Formula	Space group	Case	measured	Theory	Remark	Electron affinity χ [eV]
AlCl3	C2/m	sheet, 2 layers	-	LDA	-	2.83
Al2AsSb	P3m1	(11-20)-oriented surface, 6.3 Å film	-	HSE06	-	4.30
Sc2AlN3	P-3m1	(10-10)-oriented surface, 5.4 Å film	-	PBEsol	-	3.19
SnSi2Ge3	I-4m2	(100)-oriented surface, 6.1 Å film, hydrogen-capped	-	PBE	-	3.44
In2Ga3As5	C2	(100)-oriented surface, 18.5 Å film	-	AM05	-	3.64
diamond cubic silicon	Fd-3m	(110)-oriented surface, 5.8 Å film, hydrogen-capped	-	LDA	-	3.58
monoclinic dicopper tin trisulfide	-	(010)-oriented surface, 11.6 Å film	-	PW91	-	4.57
rhombohedral molybdenum disulfide	-	2D form, 4 layers	MoS2 (P63/mmc): electron affinity 4 eV	PBEsol	doubtful	4.40
Sr2F3Cl	R3m	(11-20)-oriented surface, 4.2 Å film	-	PBE	-	1.65
mercury telluride	F-43m	(110)-oriented surface, 4.6 Å film	HgTe (F-43m): electron affinity 5.5 eV	PBEsol	-	3.68
Ga2TeSe	R3m	2D form, 2 layers	-	PBE+D3	doubtful	3.64
W3Te2S4	-	sheet	-	PBEsol	-	3.57
yttrium disilicate	-	(110)-oriented film, about 11 Å thick, with Se for the outermost O	-	HSE06@PBE	-	2.18
orthorhombic ZnGeN2	Pna21	(100) surface, 8.2 Å film	-	LDA	-	4.48
Mg2Sn3O8	C2/m	(100)-oriented surface, 14.8 Å film	-	PBEsol	-	3.97
rock salt strontium sulfide	Fm-3m	(001)-oriented surface, 14.8 Å film	-	r2SCAN	-	1.94
SiSn	Imm2	(010) surface, 11.1 Å film, hydrogen-capped	-	r2SCAN	-	3.79
MgCdTe2	P3m1	(11-20)-oriented surface, 6.9 Å film	-	PBE+D4	-	3.36
beta-GaS	P63/mmc	sheet, 1 layer	-	LDA	-	3.76
sphalerite zinc telluride	-	(110)-oriented surface, 6.6 Å film	ZnTe (F-43m): electron affinity 3.53 eV	RPBE+D3(BJ)	-	3.40
Zn5S3Se2	R3m	(11-20)-oriented surface, 3.9 Å film	-	PBE+D3	-	2.73
rock-salt LiCl	Fm-3m	(110) surface, 20.0 Å film	-	PBE	-	1.58
germanium phosphide	C2/m	2D form, 2 layers	-	PBEsol+D3(BJ)	-	4.26
Na3BiO4	I-42m	(100)-oriented surface, 10.5 Å film	-	PBE	-	5.03